{"formula": "rock-salt ScS", "sg": "Fm-3m", "xc": "PET-OMat-S (machine-learned potential)", "atomic volume [A^3/atom]": 17.8, "experimental value": "volume 17.23 Å³/atom (diffraction)"}
{"formula": "InAl3N4", "sg": "Cm", "case": "+0.5% uniaxial strain along [001]", "xc": "PBEsol", "average electron effective mass [mₑ]": 0.24}
{"formula": "Ge2PBr", "case": "isolated sheet, biaxial in-plane strain ε = +1%", "xc": "r2SCAN", "average electron effective mass [mₑ]": 0.19}
{"formula": "In5GaP6", "sg": "P3m1", "xc": "PBEsol", "atomic volume [A^3/atom]": 24.5}
{"formula": "BiSbSeTe2", "sg": "Cm", "case": "+1.5% biaxial strain in the (001) plane", "xc": "PET-OMat-S+D3(BJ) (machine-learned potential)", "energy difference ΔE with respect to the unstrained lattice [meV/atom]": 2.179, "average in-plane stress (tensile positive) [GPa]": 0.711}
{"formula": "GeBi4Te7", "sg": "P-3m1", "case": "+2% biaxial strain in the (0001) plane", "xc": "vdW-DF-cx", "energy difference ΔE with respect to the unstrained lattice [meV/atom]": 5.533, "average in-plane stress (tensile positive) [GPa]": 1.292}
{"formula": "ordered Hg0.5Zn0.5Se", "sg": "P3m1", "xc": "PBEsol", "lowest zone-center optical phonon frequency (negative if imaginary) [1/cm]": 28.29}
{"formula": "YRu2RhSi2", "sg": "Cmmm", "xc": "PET-OMat-S (machine-learned potential)", "Hill-averaged shear modulus G_H [GPa]": 91.76, "VRH-averaged elastic modulus E [GPa]": 235.1}
{"formula": "ordered AlP0.2As0.8", "sg": "R3m", "case": "ε_biax = -1% in the (0001) plane", "xc": "PBEsol", "average electron effective mass [mₑ]": 0.31}
{"formula": "cubic BaTiO3", "sg": "Pm-3m", "case": "+0.75% biaxial strain in the (001) plane", "xc": "optB88-vdW", "energy difference ΔE with respect to the unstrained lattice [meV/atom]": 1.467, "average in-plane stress (tensile positive) [GPa]": 2.346}
{"formula": "In3PAs2", "sg": "Imm2", "xc": "r2SCAN+D3(BJ)", "atomic volume [A^3/atom]": 27.0}
{"formula": "Ga2PAs", "sg": "P3m1", "case": "-3% biaxial strain in the (10-10) plane, other dimensions held", "xc": "PBEsol", "energy difference ΔE with respect to the unstrained lattice [meV/atom]": 25.35, "average in-plane stress (tensile positive) [GPa]": -6.572}
{"formula": "Ti2CrN3", "sg": "C2/m", "xc": "r2SCAN", "theoretical energy gap [eV]": 0.00}
{"formula": "NbS2", "sg": "P-3m1", "xc": "LDA", "lowest zone-center optical phonon frequency (negative if imaginary) [1/cm]": 234.9}
{"formula": "WReS2Se2", "sg": "P-6m2", "xc": "PBE+D3(BJ)", "a-axis length [Å]": 3.260, "c [Å]": 12.16, "D_calc [g cm⁻³]": 8.782, "mean nearest-neighbour (NN) spacing [Å]": 2.460, "min. W–1NN distance [Å]": 2.531, "longest W–neighbour distance in the first coordination sphere [Å]": 2.531}
{"formula": "LaMnSi2", "sg": "Cmcm", "case": "-3% equibiaxial strain in (100), other strain components zero", "xc": "PBEsol", "near-Fermi-level density of states (DOS, window half-width ≈ 0.2 eV) [states/eV per atom]": 0.461, "spin polarisation near the Fermi level [%]": -18.09, "largest atomic spin magnetic moment [μB]": 1.743, "average in-plane stress (tensile positive) [GPa]": -9.302, "experimental value": "unstrained LaMnSi2 (Cmcm): ordered moment 2.07 μB (for Mn, 2 K, neutron powder diffraction)"}